Calculated properties

Crystal, Space group, System, Method, Remark, Mean atomic volume [Å^3/atom], experiment
KLi2BN2, I4/mmm, -, PET-OMat-S (machine-learned potential), -, 12.0, -
KAsO3, Fd-3m, -, PET-OMat-S (machine-learned potential), -, 12.7, "KAsO3 (P21/c): volume = 17.18 Å³/atom (100 K, diffraction)"
HfO2, P42/nmc, -, PBE, -, 11.0, HfO2 (P21/c): volume = 11.53 Å³/atom (diffraction)
Ga2AlBAs4, Cm, -, r2SCAN, -, 20.4, -
pyrochlore Sb2Mn2O7, -, -, SevenNet-l3i5 (machine-learned potential), not the ground state, 11.7, Sb2Mn2O7 (P3121): volume = 11.81 Å³/atom (diffraction)
orthorhombic ordered Ba0.5Sr0.5TiO3, "Pmm2, No. 25", at 3 GPa, PET-OMAD-S+D3(BJ) (machine-learned potential), -, 11.7, -
orthorhombic ordered Mg0.5Zn0.5O, "Pmn21, No. 31", at 10 GPa, PET-MAD-S 1.6 (machine-learned potential), -, 11.0, -
rock-salt aluminium antimonide, -, -, PBEsol, -, 23.0, AlSb (F-43m): volume = 28.86 Å³/atom (diffraction)
monoclinic GeC3O8, "C2, No. 5", -, CHGNet 0.3.0+D3(BJ) (machine-learned potential), -, 8.9, -
trigonal silicon(IV) selenide (SiSe2), "P3121, No. 152", -, LDA, -, 24.0, SiSe2 (Ibam): volume = 28.28 Å³/atom (diffraction)
tetragonal InCuF2Cl2, "P4mm, No. 99", -, PBE+D3(BJ), -, 17.0, -
orthorhombic titanium vanadium oxide Ti5VO10, "Amm2, No. 38", -, MACE-MPA-0 (machine-learned potential), -, 11.9, -